ordered Cd₀.₅Hg₀.₅Se (space group No. 156) by PET-MAD-S 1.6 (machine-learned potential) → volume 29.3 Å³/atom
CuGaO2 (space group Cmc21), +1.5% biaxial strain in the (010) plane by rev-vdW-DF2 → volume 11.9 Å³/atom; vs experiment: unstrained CuGaO2 (R-3m): volume 11.32 Å³/atom (diffraction)
TiNbO₄ (space group No. 4) by DFT (PBEsol) → volume 10.1 Å³/atom
NbSiC₂ (space group No. 186), at p = 12 GPa by DFT (PBE) → volume 11.7 Å³/atom
orthorhombic perovskite barium metaplumbate, -0.5% uniaxial deformation along [100] by DFT (r2SCAN) → volume 15.8 Å³/atom; vs experiment: unstrained BaPbO3 (Imma): volume 15.44 Å³/atom (diffraction)
Zr₂CN (space group No. 12) by DFT (LDA) → volume 12.1 Å³/atom
Li₆F₅Br (space group No. 10) by PET-OMAD-S (machine-learned potential) → volume 10.9 Å³/atom
ordered Ga₀.₇₅Al₀.₁₂₅In₀.₁₂₅P (space group No. 6), +0.8% uniaxial deformation along [010] by DFT (PBE) → volume 21.6 Å³/atom
NiCdO4 (space group Imma), at 9 GPa by PET-OMat-S (machine-learned potential) (remark: doubtful: it relaxed to a cell whose proportions differ from the given one's by over 8%) → volume 12.5 Å³/atom
GeSc₂Se₂Te₂ (space group No. 44), -3.6% uniaxial deformation along [001] by DFT (PBE) → volume 26.0 Å³/atom
ordered HgS₀.₅Te₀.₅ (space group No. 129), at p = 3 GPa by DFT (PBEsol) → volume 23.2 Å³/atom
cubic boron antimonide by DFT (PBE) → volume 18.3 Å³/atom
Sr₂TiBiO₆ (space group No. 225) by LAK → volume 14.3 Å³/atom
Be12Zr (space group I4/mmm) by PET-OMat-S (machine-learned potential) → volume 9.1 Å³/atom
CoAg (space group P-6m2) by DFT (PBE) → volume 14.7 Å³/atom
zinc-blende GaSb (space group F-43m), +1.6% uniaxial strain along [001] by DFT (r2SCAN) → volume 29.1 Å³/atom
ZrTa2TiSi4 (space group Pmmm), at 1.5 GPa by DFT (PBEsol) → volume 15.5 Å³/atom
NiTi austenite by DFT (PBEsol) → volume 13.1 Å³/atom; vs experiment: NiTi (P21/m): volume 13.64 Å³/atom (diffraction)
NiPt (space group No. 156), biaxial ε_∥ = +1.6%, (112̄0) plane by PET-OMat-S (machine-learned potential) → volume 13.8 Å³/atom
Li₄GaBSb₂ (space group No. 166) by DFT (PBE) → volume 17.3 Å³/atom
CoNi₃Si₈ (space group No. 65) by GFN1-xTB (tight binding) → volume 14.5 Å³/atom
MgTaNbO6 (space group P-421m), -3% biaxial strain in the (100) plane by SevenNet-l3i5+D3(BJ) (machine-learned potential) → volume 11.3 Å³/atom
NaLaSn2O6 (space group I-42m) by DFT (PBEsol) → volume 12.9 Å³/atom
CoNiAl₂ (space group No. 6), biaxial ε_∥ = -1.6%, (001) plane by DFT (PBEsol) → volume 11.7 Å³/atom